Calculated properties

formula, symmetry, case, expt., theory, remark, CBM effective mass [m_e]
GaAl2P3, I-4m2, -2% isotropic strain within the (100) plane, -, DFT (PBEsol), -, 0.33
Al6As2PSb3, Cm, -, -, DFT (PBEsol), -, 0.12
Sc2GaAlO6, Cm, -, -, WC, -, 0.44
HfNF, F-43m, -, -, rSCAN, -, 1.16
ordered Ge0.75Si0.25O2, P2, -0.5% isotropic strain within the (001) plane, -, GLLB-SC, -, 0.32
ZnSnO3 (zinc metastannate), C2/m, at 1.5 GPa, -, DFT (PBE), doubtful: the differences between the cells may be largely numerical noise or rounding, 0.16
Ba2ZrPbO6, P4/mmm, +0.5% isotropic strain within the (110) plane, -, vdW-DF-C09, -, 0.27
CaMgNH, I-4m2, cell parameters taken from CaMgNF, -, PBE+rVV10L, -, 0.42
BaPbHf2O6, Pmm2, -, -, DFT (PBEsol), -, 0.92
Pb2ZrTiO6, P4/mmm, at 5 GPa, -, DFT (PBEsol), doubtful, 0.26
β-lutetium borate, -, -, -, r2SCAN meta-GGA, -, 0.47
GaAlAsSb, P3m1, -1% isotropic strain within the (0001) plane, -, PBE+D4, -, 0.11
ordered GaP0.25As0.75, Amm2, -1.5% isotropic strain within the (001) plane, "GaP0.25As0.75 (alloy, F-43m): electron mass = 0.15 m_e (5.7e+18 carriers per cm³, 300 K, n-type, reflectivity and Faraday rotation)", DFT-LDA, -, 0.05
Te3MoO12, Im-3m, -, -, DFT (PBE), -, 0.31
Cd2Zn2S3Se, Pmm2, -, -, PBE+D3, -, 0.14
MgCd2SnO4, Amm2, uniaxially strained by +2% along [010], -, LAK, -, 0.40
MgScYO4, Aem2, -, -, r2SCAN meta-GGA, -, 1.15
MgCdZnO3, P3m1, -1% biaxial strain in the (11-20) plane, -, PBE+D3(BJ), -, 0.21
orthorhombic zinc germanium nitride, -, -, -, DFT (PBE), -, 0.19
CuSbCl4, P2/m, -, -, vdW-DF2, -, 0.67
demicheleite-(Br) (bismuth sulfobromide), -, "uniaxial [010] strain of +3.6%, laterally clamped", -, PBE+D3(BJ), -, 0.41
CdSn5S6, Pm, -1.5% isotropic strain within the (010) plane, -, DFT-LDA, doubtful, 0.44
baddeleyite-type titanium dioxide, -, at 8 GPa, "TiO2 (anatase, I41/amd) at ambient pressure: electron mass = 1 m_e (smallest effective mass, slightly oxygen-deficient)", DFT (PBEsol), -, 1.44
Pb2SbNbO6, Amm2, +2.4% isotropic strain within the (001) plane, -, DFT (PBEsol), -, 0.53
antifluorite K2O, Fm-3m, -, -, DFT (PBE), -, 0.39
CsMgBr3, P63/mmc, on the lattice of CsCdBr3, -, r2SCAN meta-GGA, -, 0.33
NaAgCl2, R-3m, -, -, PBE+D3(BJ), -, 0.35
tetragonal SrTiO3, I4/mcm, -, "electron mass = 1.5 m_e (single crystal, quantum oscillations)", DFT-LDA, -, 0.55
Ta2NbSbO10, Pm, -, -, DFT (PBE), -, 0.70
ordered Sc0.75In0.25N, Cmmm, uniaxially strained by -2% along [001], -, DFT (PBE), -, 0.29
TiSiO4 (titanium orthosilicate), I-4, -, -, DFT (PBE), doubtful, 3.76
HfTiGe2O8, Immm, -, -, RPBE, -, 0.44